Calculated properties

We ran BLYP on orthorhombic calcium metatantalate and found that its total (electronic + ionic) dielectric constant is 52. When CaTa2O6 (phase not stated) is measured, the static permittivity is 21.2 (ceramic, sintered at 1600 C).
When CoBr2 [P-3m1] is calculated with HSE06, the total (electronic + ionic) dielectric constant is 5.
When jamesonite (Pb4FeSb6S14) is calculated with r2SCAN+rVV10, with PBEsol+U's ε∞, the total (electronic + ionic) dielectric constant is 46. Measurements on Pb4FeSb6S14 (P21/c) find a static permittivity of 50 (jamesonite, 295 K, at 24 GHz).
When rock-salt NaCl [Fm-3m] is calculated with PBEsol, the total (electronic + ionic) dielectric constant is 6. Experiment gives it a static permittivity of 5.9 (rocksalt, at 1 kHz).
We ran PBEsol on K2Mo3O10 [C2/c] and found that its total (electronic + ionic) dielectric constant is 10. In experiments on it, the static permittivity is 5.6 (ceramic, microwave, sintered at 520 C).
We ran LDA on cubic zinc(II) sulfide and found that its total (electronic + ionic) dielectric constant is 9. When it is measured, the static permittivity is 8.6 (β, 300 K).
When chalcopyrite zinc silicon arsenide is calculated with HSE06+D3, the total (electronic + ionic) dielectric constant is 12.
When thortveitite-type manganous pyrophosphate is calculated with HSE06+D3 (remark: D3 may have made this false), the total (electronic + ionic) dielectric constant is 9. When it is measured, the static permittivity is 7.34 (ceramic, microwave frequency).
When potassium periodate (KIO4) [I41/a] is calculated with HSE06, the total (electronic + ionic) dielectric constant is 6. Experimentally, KIO4 (I41/a) has a static permittivity of 5.09 (scheelite structure, polycrystal, 298 K).
When Ba3ZnSb2O9 [P63/mmc] is calculated with r2SCAN, the total (electronic + ionic) dielectric constant is 20. Experimentally, Ba3ZnSb2O9 (P63/mmc) has a static permittivity of 13 (ceramic, at 7.7 GHz).
We ran B3LYP on chalcopyrite copper gallium disulfide and found that its total (electronic + ionic) dielectric constant is 9. When it is measured, the static permittivity is 7.6.
We ran PBE on Bi3FeMo2O12 [C2/c] and found that its total (electronic + ionic) dielectric constant is 32.
When LiIO3 [P63] is calculated with revPBE, the total (electronic + ionic) dielectric constant is 8. As measured, LiIO3 (P63) has a static permittivity of 6.6 (for longitudinal-wave transducer element).
We ran HSEsol on chalcopyrite cadmium germanium phosphide and found that its total (electronic + ionic) dielectric constant is 12. As measured, it has a static permittivity of 12.02 (chalcopyrite).
We ran PBE+D3 on zinc-blende beryllium telluride and found that its total (electronic + ionic) dielectric constant is 8.
We ran PBEsol on YAG (Y3Al5O12) [Ia-3d] and found that its total (electronic + ionic) dielectric constant is 12. Measurements on it find a static permittivity of 10.6 (garnet, single crystal, 289 K, at 20.2 GHz).
We ran RPBE on villiaumite (sodium fluoride) and found that its total (electronic + ionic) dielectric constant is 6. In experiments on NaF (Fm-3m), the static permittivity is 5.05.
When β-lithium gallium oxide is calculated with revPBE+D3, the total (electronic + ionic) dielectric constant is 7. When it is measured, the static permittivity is 8.5 (for longitudinal-wave transducer element).
When barium pentatitanate (BaTi5O11) [P21/c] is calculated with PBE, the total (electronic + ionic) dielectric constant is 68. Measurements on it find a static permittivity of 42 (monoclinic, ceramic, microwave frequency).
We ran revPBE on copper sulphate (CuSO4) [Pnma] (remark: it relaxed far from the starting structure) and found that its total (electronic + ionic) dielectric constant is 10. In experiments on it, the static permittivity is 10.3 (298 K).
We ran r2SCAN+D4 on rubidium titanyl arsenate (RbTiO(AsO4)) [Pna21] and found that its total (electronic + ionic) dielectric constant is 19.
When rock-salt AgCl [Fm-3m] is calculated with r2SCAN+D3, the total (electronic + ionic) dielectric constant is 10. Experiment gives it a static permittivity of 12.3 (rock salt (B1), at 1 MHz).
When seligmannite PbCuAsS3 is calculated with PBE0, the total (electronic + ionic) dielectric constant is 17. When it is measured, the static permittivity is 40 (seligmannite, 295 K, at 2 GHz).
We ran r2SCAN+D3 on LiZnPO4 [Cc] and found that its total (electronic + ionic) dielectric constant is 6.
When indium(I) iodide (InI) [Cmcm] is calculated with B3LYP (remark: it relaxed far from the starting structure), the total (electronic + ionic) dielectric constant is 22. In the lab, it shows a static permittivity of 25.7.
We ran PBE0 on tetragonal strontium tungstate and found that its total (electronic + ionic) dielectric constant is 9. When SrWO4 (I41/a) is measured, the static permittivity is 7.9 (ceramic, microwave frequency).
We ran r2SCAN on tetragonal scheelite bismuth orthovanadate and found that its total (electronic + ionic) dielectric constant is 75. When BiVO4 (C2/c) is measured, the static permittivity is 68 (ceramic, microwave frequency).
We ran r2SCAN+rVV10 on BaTm2ZnO5 [Pnma] and found that its total (electronic + ionic) dielectric constant is 17. In experiments on BaTm2ZnO5 (Pnma), the static permittivity is 16.1 (at 9.9 GHz).
When B1 sodium iodide is calculated with LDA, the total (electronic + ionic) dielectric constant is 7. When NaI (Fm-3m) is measured, the static permittivity is 7.28 (NaCl structure, 288 K, at 1 MHz).
We ran PBE+U on CdCl2-type nickel diiodide and found that its total (electronic + ionic) dielectric constant is 7. Experiment gives it a static permittivity of 8 (in the basal plane, infrared reflectivity).
When zinc tantalate (ZnTa2O6) [P42/mnm] is calculated with B3LYP, the total (electronic + ionic) dielectric constant is 43. Experiment gives ZnTa2O6 (Pbcn) a static permittivity of 37.6 (ceramic, microwave frequency).
We ran r2SCAN0 on wolframite-type zinc tungstate and found that its total (electronic + ionic) dielectric constant is 17. Measurements on it find a static permittivity of 15 (microwave permittivity).